Computed values

We ran DFT-PBEsol on the (100) surface of ZrGeO4 [Cmmm] (6.5 Å film) and found that its average nearest-neighbor distance is 1.887 Å, its slab thickness between the outermost nuclei is 6.301 Å and its smallest interatomic separation is 1.760 Å.
We ran DFT-PBEsol on ScInN₂ [P3m1, trigonal] and found that its elastic constant C33 is 156.7 GPa and its elastic constant C44 is 48.48 GPa.
When Sc₂Nb₂AuAg (0 1 0) [Cm, monoclinic] (4.5 Å slab) is calculated with DFT-r2SCAN, the surface energy σ is 1.70 J m-2.
When ZnAg₃ (0001) [P6₃/mmc, hexagonal] (4.6 Å slab) is calculated with DFT (LDA) (remark: doubtful), the density of states within about 0.2 eV of the Fermi energy is 0.401 states/eV per atom.
When CoIr₃Si₄ [Pm, monoclinic] is calculated with rSCAN (remark: doubtful: it includes the strain energy of another functional's geometry), the E_mix (ref. IrSi and CoSi, both Pnma) is 8.892 meV per atom.
When a neutral Mg-on-Cd antisite in MgCdSSe [P3m1] (36-atom cell, from the pure elements) is calculated with PET-OMat-S (machine-learned potential), the E_f is -1.39 eV.
We ran vdW-DF2 on a sheet of delta-GaSe [P63mc] (2 layers) and found that its IP is 5.60 eV. In experiments on GaSe (P-6m2), the ionisation energy is 5.4 eV (ultraviolet photoemission in ultrahigh vacuum).
We ran DFT-PBEsol on CoCu (0 0 1) [Pmmn, orthorhombic] (10.0 Å slab) and found that its density of states within about 0.2 eV of the Fermi energy is 0.961 states/eV per atom, its spin polarization ratio near the Fermi energy is -63.89 % and its largest local magnetic moment (spin contribution) is 1.619 μ_B.
When MgCdZn₂O₄ (0 1 0) [Cm, monoclinic] (5.1 Å slab) is calculated with HSE06@PBE, the IP is 7.13 eV.
We ran LAK on Si (1 1 1) (d_slab = 6.3 Å, hydrogen termination) and found that its electron affinity is 3.19 eV.
We ran DFT-r2SCAN on a neutral Si vacancy (next to 4 C) in GeSi3C3Sn [P3m1] (32-atom cell, from the pure elements) (remark: doubtful) and found that its E_f is 4.21 eV.
We ran DFT-PBE on a two-dimensional (2D) nanosheet of WSSe [R3m, rhombohedral] (layer count 2) and found that its electron effective mass m* is 0.66 m₀.
We ran DFT-PBE on NaLiH₄N₂ [Fdd2, orthorhombic] (remark: doubtful: it includes the strain energy of another functional's geometry) and found that its formation energy per atom is -0.42 eV per atom.
When the (110) surface of chalcopyrite ZnSnP2 [I-42d] (6.0 Å film) is calculated with PET-OMAD-S (machine-learned potential), the surface energy σ is 0.83 J m-2.
We ran DFT-PBEsol on ScCu₂N₂I [P6̄m2, hexagonal] and found that its formation energy per atom is -0.28 eV per atom.
We ran DFT (LDA) on a two-dimensional (2D) nanosheet of SnGeCr₂Te₆ (remark: doubtful) and found that its WF is 4.81 eV.
We ran PET-OMat-S (machine-learned potential) on Nb₂CN (112̄0) [P3m1, trigonal] (9.8 Å slab) and found that its surface energy σ is 1.37 J m-2.
We ran r2SCAN+rVV10 on a two-dimensional (2D) nanosheet of W₃S₄Se₂ [Cm, monoclinic] (layer count 2) (remark: doubtful) and found that its IP is 5.78 eV.
We ran PBE0@PBE on substitutional As on the O site (AsO) (next to 3 Si) in SnSi₃O₈ [Cmmm, orthorhombic] (1 of 32 replaced) and found that its computed ε(lowest unoccupied) − ε(highest occupied) is 2.725 eV, its total spin moment per cell is 1 μ_B and its largest local magnetic moment (spin contribution) is 0.363 μ_B.
When a two-dimensional (2D) nanosheet of CdI2-type PtSe₂ (layer count 5) is calculated with PBE+D3(BJ), the cleavage energy is 0.74 J m-2.
When Cu (1 1 0) (8.9 Å slab) is calculated with DFT-PBEsol, the WF is 4.46 eV. Experimentally, it has a work function of 4.48 eV (fcc, single crystal, (110) face, photoemission).
We ran DFT-PBE on substitutional Al on the Si site (AlSi) (site 2 of 6) in Si₃CGe₂ [Cm, monoclinic] (1 of 18 replaced) and found that its substitution energy is -0.21 eV.
When substitutional Sn on the In site (SnIn) in InAlN₂ [R3m, rhombohedral] (1 of 7 replaced) is calculated with DFT-r2SCAN, the computed largest gap near E_F is 1.195 eV and the computed ε(lowest unoccupied) − ε(highest occupied) is 0.000 eV. Measurements on Al0.5In0.5N (alloy, wurtzite, P63mc) find an optical gap of 2.56 eV (film, sputtered on sapphire, degenerate n-type 10^20-10^21 cm-3, Burstein-Moss shifted).
We ran DFT-PBEsol on a neutral Ta antisite on the Sn site (TaSn) in Ta₆SnGe [Pm3̄, cubic] (supercell of 32 atoms) and found that its density of states within about 0.4 eV of the Fermi energy is 0.858 states/eV per atom.